Computed values

Within r2SCAN, alpha-FeP4 in P21/c is found to have a heat of formation of -0.3 eV/atom. In the lab, HgIn2S4 (Fd-3m) shows a smallest direct gap of 1.75 eV (optical reflection). Within B3LYP, HgIn2S4 in Fd-3m (on the r2SCAN structure) is found to have a calculated smallest direct band-gap energy Eg,dir of 1.88 eV.